{"compound": "Pd2Pt2Al3Ge", "space_group": "P1, triclinic", "method": "MACE-MPA-0 (machine-learned potential)", "formation energy [eV per atom]": -0.84}
{"compound": "ordered InSe0.5S0.5", "space_group": "P3m1, trigonal", "system": "free-standing 2D crystal, 1-layer slab", "method": "revPBE+D3(BJ)", "remark": "doubtful", "electron affinity [eV]": 4.43}
{"compound": "B33 ZrNi(0 1 0) surface", "system": "thickness t = 15.0 Å", "method": "LDA", "work function [eV]": 3.86}
{"compound": "ordered Ga0.25Al0.75N", "space_group": "P-43m, cubic", "system": "neutral Ga antisite on the Al site, simulation box of 32 atoms", "method": "PBEsol+D3(BJ)", "computed widest gap near the Fermi level [eV]": 3.269, "computed gap between filled and empty levels [eV]": 3.269, "lab value": "Ga0.25Al0.75N (alloy, wurtzite, P63mc): band gap 5.25 eV (film, 300 K, deep-UV photoluminescence)"}